DFT results

We ran rev-vdW-DF2 on monoclinic Hg3As2I2 in C2/m (under 1 GPa pressure) and found that its computed Eg is 0.0 eV.
When monoclinic MgGeO3 in P2_1/m (+3.6% biaxial strain parallel to (001)) is calculated with LMBJ, the computed Eg is 5.5 eV. Experiment gives unstrained MgGeO3 (Pbca) an optical gap of 5.68 eV (polycrystal, 295 K, diffuse reflectance).
We ran DFT (PBEsol) on trigonal InAl3N4 in P3m1 (uniaxial ε_[0001] = +3%, ε⊥ = 0) and found that its computed Eg is 1.1 eV.
We ran hybrid DFT (HSE06) on alpha-VIr in Cmmm and found that its computed Eg is 0.0 eV.
We ran hybrid DFT (HSE06) on trigonal KHf2N3 in P-3m1 and found that its computed Eg is 2.8 eV.
We ran HSE12s on InBSb2 in P-4m2 and found that its computed Eg is 0.0 eV.
When Cs2MgPbSe4 in I-42m (on the lattice of Cs2MgPbTe4) is calculated with DD-r2SCANH, the computed Eg is 2.6 eV.
We ran hybrid DFT (HSE06) on tetragonal Hf2TaNbC4 in I4/mmm and found that its computed Eg is 0.0 eV.
We ran DFT (r2SCAN) on cubic Sr2HfAlO6 in Fm-3m and found that its computed Eg is 0.0 eV.
We ran r2SCAN+rVV10 on rhombohedral Cu2TiCl6 in R3 and found that its computed Eg is 1.0 eV.
We ran DFT (PBEsol) on tetragonal HfPdAl2 in P4/mmm and found that its computed Eg is 0.0 eV.
We ran HISS+SOC on tetragonal TiRuCoP2 in I-4m2 and found that its computed Eg is 0.0 eV.
When cubic Sr2ScNbO6 in Fm-3m (constrained to the Sr2AlNbO6 lattice) is calculated with DFT-LDA, the computed Eg is 2.9 eV.
We ran HISS on monoclinic Ba2N2Br in C2/c (uniaxially strained by -1.6% along [100]) and found that its computed Eg is 0.0 eV.
We ran DFT (r2SCAN) on Hg3S2Te in R3m and found that its computed Eg is 0.0 eV.
When trigonal In2AlAsSb2 in P3m1 (+2% biaxial strain parallel to (0001)) is calculated with DFT (PBEsol), the computed Eg is 0.0 eV.
When trigonal Mg2PbHgTe4 in P3m1 is calculated with TASK, the computed Eg is 1.3 eV.
When monoclinic K2ZnCdSTe2 in Cm is calculated with N12-SX, the computed Eg is 2.4 eV.
We ran DFT-LDA on triclinic Hg4Zn4Se5S3 in P1 and found that its computed Eg is 0.2 eV.
We ran DFT-LDA on tetragonal HfPtCu2 in P4/mmm and found that its computed Eg is 0.0 eV.
We ran hybrid DFT (HSE06) on cubic ZrRh2Cu in Fm-3m (constrained to the NbRh2Cu lattice) and found that its computed Eg is 0.0 eV.
We ran DD-r2SCANH on HfS2 in R-3m (at 1.5 GPa) and found that its computed Eg is 1.7 eV. In the lab, HfS2 (C6) at ambient pressure shows a band gap of 1.96 eV (indirect).
When Cs4I3F in Pm-3m is calculated with hybrid DFT (HSE06), the computed Eg is 5.1 eV.
When orthorhombic Li3Lu2ScPt3Pb3 in Imm2 is calculated with DFT-LDA (remark: doubtful: the gap is so narrow that the bands may be crossed or inverted), the computed Eg is 0.1 eV.
We ran PBEsol+DMFT on trigonal LuZrPd2Sb2 in P-3m1 and found that its computed Eg is 0.0 eV.
When tetragonal SrMg2Bi2 in I4/mmm (-1% biaxial strain parallel to (001)) is calculated with GW (G0W0@r2SCAN), the computed Eg is 0.6 eV.
We ran revPBE0 on Hg4SeTe3 in P3m1 and found that its computed Eg is 0.5 eV.
When monoclinic Be5NbO6 in C2/m is calculated with DFT (PBEsol) (remark: doubtful: a missing or small moment may come from starting with too little spin, or none), the computed Eg is 0.0 eV.
When monoclinic Zr4VWN6 in C2/m is calculated with DFT (r2SCAN) (remark: not the ground state), the computed Eg is 0.0 eV.
We ran WC on 2H-GaP and found that its computed Eg is 1.3 eV. Measurements on GaP (P63mc) find a band gap of 2.19 eV (nanostructure, film, 10 K, photoluminescence excitation).
When monoclinic ScNbO4 in C2/m (+1.6% biaxial strain parallel to (001)) is calculated with DSH, the computed Eg is 6.1 eV. When unstrained ScNbO4 (monoclinic wolframite-type, P2/c) is measured, the band gap is 4.8 eV (powder, UV-vis diffuse reflectance).
When Sr2IrNiO6 in I4/m is calculated with DFT (r2SCAN), the computed Eg is 0.4 eV.